DFT results

Q: What does revPBE give for rhombohedral ordered Si₀.₅Ge₀.₂₅Sn₀.₂₅(112̄0) surface (#160) (6.1 Å film with H-terminated surfaces)?
A: The ionization potential is 4.66 eV.

Task: estimate the r2SCAN result for rhombohedral Ga₂S₃(112̄0) surface (#148) (6.2 Å thick layer) (remark: doubtful: the cells may differ in a second way, such as a distortion that only some of them made, so their differences needn't come from the stated change).
Answer: ionization potential 6.74 eV

Q: What does PBE give for CdSb-type ZnAs(010) surface (11.0 Å thick layer)?
A: The ionization potential is 4.73 eV.

Q: What does rVV10 give for tetragonal Ba₂SnPbO₆(100) surface (#87) (11.8 Å thick layer)?
A: The ionization potential is 6.05 eV.

Task: estimate the LDA result for a two-dimensional structure of rhombohedral GeSb₂S₂Te₂ (#160) (1 ML) (remark: doubtful).
Answer: ionization potential 4.63 eV

Task: estimate the PBE+D3 result for the (11-20) surface of MgCdSe2 (P3m1) (8.6 Å film).
Answer: ionization potential 6.07 eV

Task: estimate the AM05 result for trigonal Li₃LaCSe(112̄0) surface (#156) (10.1 Å thick layer).
Answer: ionization potential 2.58 eV

Task: estimate the LDA result for orthorhombic TiSiO₄(010) surface (#65) (6.2 Å thick layer).
Answer: ionization potential 8.04 eV

Task: estimate the PBE0@PBE result for the (11-20) surface of CuPt-ordered Ga2PAs (R3m) (5.9 Å film).
Answer: ionization potential 5.90 eV

Q: What does HSE06@PBE give for a two-dimensional structure of monoclinic Sn₅ZnO₆ (#6) (1 ML) (remark: doubtful)?
A: The ionization potential is 5.80 eV.

Task: estimate the PBE result for a two-dimensional structure of WMoSe₂Te₂ (remark: doubtful).
Answer: ionization potential 5.38 eV

Task: estimate the HSE06 result for a two-dimensional structure of monoclinic BiSbTe₃ (#10) (3 monolayers).
Answer: ionization potential 4.91 eV

Q: What does HSE06@PBE give for zinc blende GaN(110) surface (6.4 Å thick layer)?
A: The ionization potential is 6.65 eV.
In experiments on GaN (P63mc), the ionisation energy is 7.5 eV (p-type; sum of electron affinity and band gap).

Q: What does PBEsol give for a sheet of SnSb2Te4 (R-3m) (1 layer)?
A: The ionization potential is 5.00 eV.

Q: What does LAK give for a two-dimensional structure of monoclinic BiSb₃Te₆ (#6) (2 monolayers)?
A: The ionization potential is 4.63 eV.

Q: What does rev-vdW-DF2 give for a two-dimensional structure of monoclinic HfSn₂S₅Se (#8) (2 monolayers) (remark: doubtful)?
A: The ionization potential is 6.41 eV.

Task: estimate the HSE03 result for the (110) surface of chalcopyrite ZnSiAs2 (I-42d) (4.0 Å film).
Answer: ionization potential 5.82 eV

Q: What does LAK give for P replacing S (P_S) in a sheet of InS (25% P-doped) (remark: doubtful)?
A: The ionization potential is 6.17 eV.

Q: What does LDA give for cubic MgTe(110) surface (#216) (20.7 Å thick layer)?
A: The ionization potential is 6.00 eV.

Task: estimate the LDA result for a two-dimensional structure of monoclinic TaNbWSe₄S₂ (#8) (2 monolayers) (remark: doubtful).
Answer: ionization potential 5.90 eV

Task: estimate the r2SCAN result for the (110) surface of zinc-blende SiGe (F-43m) (5.9 Å film, hydrogen-capped).
Answer: ionization potential 4.87 eV

Q: What does PBE+D3 give for InP(110) surface (8.4 Å thick layer)?
A: The ionization potential is 5.24 eV.
As measured, it has an ionisation energy of 5.85 eV ((110) face, photoemission).

Q: What does PBE give for monoclinic LaLuO₃(100) surface (#11) (11.9 Å thick layer)?
A: The ionization potential is 5.25 eV.

Q: What does HSE06 give for a sheet of SbOBr (P4/nmm) (2 layers)?
A: The ionization potential is 7.26 eV.

Task: estimate the r2SCAN result for the (010) surface of Nb2O5 (Pmmn) (13.0 Å film).
Answer: ionization potential 6.08 eV
In experiments on Nb2O5 (phase not stated), the ionisation energy is 7.79 eV.

Task: estimate the HSEsol result for the (010) surface of BiSb (P21/m) (6.7 Å film).
Answer: ionization potential 4.81 eV

Task: estimate the PBEsol+D3(BJ) result for trigonal InAl₂NP₂(112̄0) surface (#156) (3.7 Å thick layer).
Answer: ionization potential 5.78 eV

Task: estimate the PBE result for orthorhombic GeSc₂Se₂Te₂(010) surface (#44) (5.7 Å thick layer).
Answer: ionization potential 4.94 eV

Q: What does RPBE+D3(BJ) give for a two-dimensional structure of rhombohedral ordered GaSe₀.₅S₀.₅ (#160) (1 ML) (remark: doubtful)?
A: The ionization potential is 6.05 eV.

Q: What does PBEsol give for a two-dimensional structure of BiSb₃Se₄Te₂?
A: The ionization potential is 5.62 eV.

Q: What does WC give for trigonal BeZn₂S₂Se(112̄0) surface (#156) (7.5 Å thick layer)?
A: The ionization potential is 5.98 eV.

Q: What does rev-vdW-DF2 give for a sheet of In2BrI (Amm2) (3 layers) (remark: doubtful)?
A: The ionization potential is 4.78 eV.